DFT results

At the DFT-PBE level, a (100)-oriented MnP-type molybdenum monoarsenide surface (9.1 Å thin film) shows a work function of 4.72 eV.
At the rev-vdW-DF2 level, In4TeSeS2 in Pm shows a formation energy of -0.47 eV per atom.
According to rev-vdW-DF2, ZnSnS2 in R3m has a volume of 24.9 Å³ per atom.
According to DFT-PBEsol, a (110)-oriented PtNiGeSi surface in Pmm2 (7.1 Å thin film) (remark: doubtful) has a density of states within about 0.2 eV of the Fermi level of 0.305 states/eV per atom.
At the DFT-PBE level, a (001)-oriented MoAl12 surface in Im-3 (7.6 Å thin film) shows a mean distance to the nearest neighbour of 2.690 Å, a distance between the film's outermost nuclei of 6.328 Å and a shortest distance between two atoms of 2.654 Å.
At the DFT-PBE level, a film with its surfaces parallel to the (110) planes of PtAu (≈12-Å-thick layer, film plane {100} in the underlying cubic frame, outermost Au exchanged for Pd) (remark: doubtful) shows a density of states within about 0.2 eV of the Fermi level of 1.248 states/eV per atom.
According to LAK, a (010)-oriented In2GaAlAs4 surface in Cm (4.2 Å thin film) (remark: doubtful: it includes the strain energy of another functional's geometry) has a surface energy of 0.52 J/m².
According to DFT-PBEsol, a (110)-oriented rock-salt zirconium mononitride surface in Fm-3m (4.8 Å thin film) has a surface energy of 2.99 J/m².
At the PBE+U level, a (110)-oriented Cs2NiO2 surface in I4/mmm (12.3 Å thin film) shows an electron affinity of 1.09 eV.
At the HSE06@PBE level, a film with its surfaces parallel to the (10-10) planes of aluminum arsenide (thickness ≈ 14 Å, Sb substituted for the outermost As) shows a calculated smallest direct gap of 1.464 eV.
According to rev-vdW-DF2, a (100)-oriented HfTiN2 surface in P4/nmm (9.4 Å thin film) has a density of states within about 0.2 eV of the Fermi level of 0.392 states/eV per atom.
According to DFT-PBEsol, a (11-20)-oriented CdZn2SeTe2 surface in P3m1 (4.3 Å thin film) has an ionization energy of 5.55 eV.
According to DFT-PBEsol, a (010)-oriented WMoSi4 surface in Cmmm (7.9 Å thin film) has a density of states within about 0.2 eV of the Fermi level of 0.492 states/eV per atom.
According to HSE06@PBE, a sheet of GeP in C2/m (3 layers) has a calculated band gap of 0.99 eV. In the lab, bulk GeP (C2/m) shows a band gap of 0.9 eV.
At the WC level, a (100)-oriented Cu3Al2 surface in C2/m (10.6 Å thin film) shows a density of states within about 0.2 eV of the Fermi level of 0.296 states/eV per atom.
According to DFT-PBEsol, the point defect N_O (site 3 of 3) in tungsten(VI) oxide in P21/c (N doping level: 4.17%) (remark: doubtful) has a calculated widest gap near the Fermi level of 0.441 eV and a calculated gap between filled and empty levels of 0.160 eV. In the lab, undoped WO3 (monoclinic) shows a band gap of 2.6 eV (approximate value).
At the DFT-PBEsol level, Heusler FeCo2Ge in Fm-3m shows a magnetic moment of 1.36 μB per atom. When it is measured, the saturation moment per atom is 1.48 μB (Heusler).
At the PW91 level, chalcopyrite silver aluminium telluride shows an electron effective mass of 0.11 electron masses.
According to DFT-PBEsol, a (001)-oriented rutile-type vanadium(II) fluoride surface (6.5 Å thin film) has a surface energy of 1.06 J/m².
At the DFT (LDA) level, a (001)-oriented Co2NiCu2 surface in Immm (18.6 Å thin film) shows a density of states within about 0.2 eV of the Fermi level of 1.192 states/eV per atom, a spin polarisation near the Fermi level of -63.50 % and a largest spin moment on one atom of 1.746 μB.
At the DFT-r2SCAN level, a (110)-oriented FePtNi2 surface in Pmmm (8.5 Å thin film) (remark: doubtful: it includes the strain energy of another functional's geometry) shows a surface energy of 1.91 J/m².
At the DFT-PBEsol level, Pt3NiAl6 in P3m1 shows a density of states within about 0.2 eV of the Fermi level of 0.192 states/eV per atom.
At the DFT-r2SCAN level, a (001)-oriented β-TaNO surface in P21/c (10.3 Å thin film) shows a mean distance to the nearest neighbour of 1.967 Å, a distance between the film's outermost nuclei of 9.893 Å and a shortest distance between two atoms of 1.910 Å.
According to DFT (LDA), the (110) surface of Ge in Ia-3 (4.9 Å film, hydrogen-capped) has an electron affinity of 3.57 eV.
According to DFT-PBE, TiHfCN in R3m has a density of states within about 0.4 eV of the Fermi level of 0.301 states/eV per atom.
According to DFT (LDA), a (10-10)-oriented indium(III) nitride surface (9.2 Å thin film) has an electron affinity of 4.90 eV. As measured, InN (P63mc) has an electron affinity of 5.8 eV (approximate value).
According to DFT (LDA), a (100)-oriented titanium monosilicide surface in Cmmm (3.6 Å thin film) has a mean distance to the nearest neighbour of 2.643 Å, a distance between the film's outermost nuclei of 1.989 Å and a shortest distance between two atoms of 2.643 Å.
At the MACE-MPA-0 (machine-learned potential) level, the point defect V_O^× (site 2 of 8) in Hf3ZrO8 in P1 (24-atom cell, chemical potentials of the pure elements) shows a formation energy of 6.18 eV.
At the DFT-PBEsol level, the point defect V_Al^× in alpha-sodium metaaluminate (biaxially strained by +1.2% in the (0001) plane (ordered-cell indices), supercell of 28 atoms, chemical potentials of the pure elements) (remark: doubtful: it includes the strain energy of another functional's geometry) shows a formation energy of 11.76 eV.
At the DFT-r2SCAN level, Ge4S2SeTe in Pm shows an electron effective mass of 0.42 electron masses.
At the DFT-PBE level, the (11-20) surface of HfWC in P3m1 (7.7 Å film) (remark: doubtful: it includes the strain energy of another functional's geometry) shows a surface energy of 2.94 J/m².
According to DFT-PBEsol, a (110)-oriented MgNi2Ga surface in Fm-3m (4.1 Å thin film) has a surface energy of 1.22 J/m².